First-principles data

We ran DFT (r2SCAN) on WZnAl$_2$ in I$\bar{4}$m2 (external pressure of 15 GPa) and found that its average DOS within approximately ±0.2 eV of the Fermi level is 0.112 states/eV per atom.
When Sr$_2$Pt$_2$InSi in P4mm is calculated with DFT-PBEsol, the average DOS within approximately ±0.2 eV of the Fermi level is 0.665 states/eV per atom, the free-carrier plasma energy averaged over all directions is 4.238 eV, the free-carrier plasma energy in the ab plane is 4.697 eV, the free-carrier plasma energy in the c direction is 3.122 eV, the bulk resistivity × MFP, directional mean is 14.25 10⁻¹⁶ Ω m² and the ρ$_{0λ}$ within the basal plane is 11.64 10⁻¹⁶ Ω m².
When Co$_3$Ag$_2$Ni in C2/m is calculated with BEEF-vdW, the average DOS within approximately ±0.2 eV of the Fermi level is 1.092 states/eV per atom, the spin polarization near the Fermi level is -68.58 % and the maximum local spin moment is 1.784 μB.
When V3Mo3Ge2Si in P-62m (on the lattice of Ti3Mo3Ge2Si) is calculated with DFT (r2SCAN), the average DOS within approximately ±0.2 eV of the Fermi level is 0.502 states/eV per atom.
We ran hybrid DFT (HSE06) on Zr$_3$Au in P4/mmm (fixed Nb$_3$Au cell) and found that its average DOS within approximately ±0.2 eV of the Fermi level is 0.908 states/eV per atom and its average v$_F$ is 4.640 10⁵ m/s.
When Ta$_4$ZnC$_2$P in P$\bar{6}$m2 is calculated with DFT-PBEsol, the average DOS within approximately ±0.2 eV of the Fermi level is 0.326 states/eV per atom, the VRH shear modulus G is 134.0 GPa, the E$_{Hill}$ is 331.6 GPa, the elastic tensor component C$_{11}$ is 381.6 GPa, the elastic tensor component C$_{12}$ is 109.4 GPa and the elastic tensor component C$_{13}$ is 146.7 GPa.
When Ti$_4$Fe in I4/m is calculated with AM05, the average DOS within approximately ±0.2 eV of the Fermi level is 1.355 states/eV per atom.
When CoNiSi$_2$ in Pmn2$_1$ is calculated with MS-PBEl, the average DOS within approximately ±0.2 eV of the Fermi level is 0.295 states/eV per atom.
When HfMo$_3$C$_2$N$_2$ in P3m1 is calculated with r²SCAN-L, the average DOS within approximately ±0.2 eV of the Fermi level is 0.369 states/eV per atom.
We ran hybrid DFT (HSE06) on BiAuF$_6$ in Fm$\bar{3}$m (remark: doubtful: a missing or small moment may come from starting with too little spin, or none) and found that its average DOS within approximately ±0.2 eV of the Fermi level is 0.389 states/eV per atom.
When Zn$_5$AgSi in P4/mmm is calculated with optB88-vdW, the average DOS within approximately ±0.2 eV of the Fermi level is 0.243 states/eV per atom.
When PtZnGa in P-62m is calculated with DFT (LDA), the average DOS within approximately ±0.2 eV of the Fermi level is 0.243 states/eV per atom.
We ran LDA (VWN) on Cd$_2$Ag$_3$ in Immm and found that its average DOS within approximately ±0.2 eV of the Fermi level is 0.277 states/eV per atom.
When BaMgPd2Zn2 in P-3m1 (+1% biaxial strain in the (11-20) plane) is calculated with hybrid DFT (HSE06), the average DOS within approximately ±0.2 eV of the Fermi level is 0.341 states/eV per atom, the E$_{strain}$ is 0.956 meV/atom and the mean biaxial stress (tension positive) is 0.757 GPa.
We ran DFT (r2SCAN) on TaCuGa2 in P4/mmm and found that its average DOS within approximately ±0.2 eV of the Fermi level is 0.199 states/eV per atom, its average v$_F$ is 8.322 10⁵ m/s, its free-carrier plasma energy averaged over all directions is 5.410 eV, its free-carrier plasma energy in the ab plane is 5.290 eV, its free-carrier plasma energy in the c direction is 5.641 eV and its bulk resistivity × MFP, directional mean is 15.98 10⁻¹⁶ Ω m².
When Ga$_4$N$_3$As in Pmm2 is calculated with hybrid DFT (HSE06), the average DOS within approximately ±0.2 eV of the Fermi level is 0.038 states/eV per atom.
When CuNiSb in F$\bar{4}$3m is calculated with MS1, the average DOS within approximately ±0.2 eV of the Fermi level is 0.467 states/eV per atom and the average v$_F$ is 8.529 10⁵ m/s.
We ran DFT-PBEsol on NbNiSi2 in P4/nmm and found that its average DOS within approximately ±0.2 eV of the Fermi level is 0.702 states/eV per atom, its spin polarization near the Fermi level is 1.26 %, its VRH shear modulus G is 115.7 GPa, its E$_{Hill}$ is 287.5 GPa, its elastic tensor component C$_{11}$ is 309.9 GPa and its elastic tensor component C$_{12}$ is 135.4 GPa.
As measured, BaMnGe (P4/nmm) has an ordered moment of 3.7 μB (for Mn, by neutron diffraction). We ran PBEsol+SOC on BaMnGe in P4/nmm and found that its average DOS within approximately ±0.2 eV of the Fermi level is 0.948 states/eV per atom, its maximum local spin moment is 3.478 μB and its maximum absolute local orbital moment is 0.019 μB.
We ran hybrid DFT (HSE06) on HfTa3P2 in I4mm and found that its average DOS within approximately ±0.2 eV of the Fermi level is 0.473 states/eV per atom.
When MgTiAuPt in F-43m is calculated with HISS, the average DOS within approximately ±0.2 eV of the Fermi level is 0.526 states/eV per atom and the average v$_F$ is 6.152 10⁵ m/s.
When NbAuAl$_2$ in P4/mmm is calculated with hybrid DFT (HSE06), the average DOS within approximately ±0.2 eV of the Fermi level is 0.226 states/eV per atom, the average v$_F$ is 6.546 10⁵ m/s, the VRH shear modulus G is 76.23 GPa, the E$_{Hill}$ is 196.4 GPa, the elastic tensor component C$_{11}$ is 250.7 GPa and the elastic tensor component C$_{12}$ is 126.9 GPa.
When CsCl-type AuMg is calculated with DFT-PBEsol, the average DOS within approximately ±0.2 eV of the Fermi level is 0.281 states/eV per atom and the average v$_F$ is 13.42 10⁵ m/s.
When WS$_2$ in P6$_3$mc is calculated with r²SCAN+rVV10, the average DOS within approximately ±0.2 eV of the Fermi level is 0.353 states/eV per atom.
We ran DFT (r2SCAN) on NaMgAgF$_6$ in P312 (remark: doubtful: a missing or small moment may come from starting with too little spin, or none) and found that its average DOS within approximately ±0.2 eV of the Fermi level is 1.127 states/eV per atom.
When A15 V$_3$Si in Pm$\bar{3}$n (uniaxially strained by +1.6% along [111]) is calculated with DFT (r2SCAN), the average DOS within approximately ±0.2 eV of the Fermi level is 1.411 states/eV per atom, the E$_{strain}$ is 1.490 meV/atom and the uniaxial stress (tension positive) is 2.790 GPa.
When Mo2RuNi in Pmmm is calculated with hybrid DFT (HSE06), the average DOS within approximately ±0.2 eV of the Fermi level is 0.522 states/eV per atom, the average v$_F$ is 5.852 10⁵ m/s and the total energy with respect to the P4/mmm structure is 63.28 meV/atom.
When ZrGe in Cmcm is calculated with HSE12, the average DOS within approximately ±0.2 eV of the Fermi level is 0.255 states/eV per atom and the average v$_F$ is 4.891 10⁵ m/s.
We ran hybrid DFT (HSE06) on VMn2 in I4/mmm and found that its average DOS within approximately ±0.2 eV of the Fermi level is 0.768 states/eV per atom and its average v$_F$ is 3.896 10⁵ m/s.
We ran r²SCAN+rVV10 on VIrGa in I4mm and found that its average DOS within approximately ±0.2 eV of the Fermi level is 0.702 states/eV per atom, its average v$_F$ is 3.250 10⁵ m/s, its free-carrier plasma energy averaged over all directions is 4.295 eV, its free-carrier plasma energy in the ab plane is 3.667 eV, its free-carrier plasma energy in the c direction is 5.334 eV and its bulk resistivity × MFP, directional mean is 10.92 10⁻¹⁶ Ω m².
When IrRuGe4 in P4/mmm is calculated with DFT-PBEsol, the average DOS within approximately ±0.2 eV of the Fermi level is 0.695 states/eV per atom.
We ran hybrid DFT (HSE06) on Nb5Ag in Cmmm (+3% uniaxial strain along [100], other dimensions held) and found that its average DOS within approximately ±0.2 eV of the Fermi level is 0.682 states/eV per atom, its E$_{strain}$ is 10.60 meV/atom and its uniaxial stress (tension positive) is 6.332 GPa.